DFT results

## D019 Mn₃Ge, +2.4% biaxial strain in the (11-20) plane, other dimensions held
DFT-PBEsol results
density of states within about 0.2 eV of the Fermi level: 1.186 states/eV per atom
spin polarisation near the Fermi level: 36.24 %
largest spin moment on one atom: 1.600 μB
energy relative to the unstrained cell: 17.35 meV/atom
mean in-plane stress, positive in tension: 10.14 GPa
experiment: unstrained Mn3Ge (hexagonal, breathing kagome, P63/mmc): ordered moment 2.2 μB (for Mn, 10 K, polarized neutron diffraction)

## Nb₂PtAu [Cmmm]
DFT-r2SCAN results
density of states within about 0.2 eV of the Fermi level: 0.580 states/eV per atom
mean Fermi velocity: 5.365 10⁵ m/s
Drude plasma energy (mean over directions): 5.971 eV
resistivity times mean free path, ρλ (mean over directions): 9.536 10⁻¹⁶ Ω m²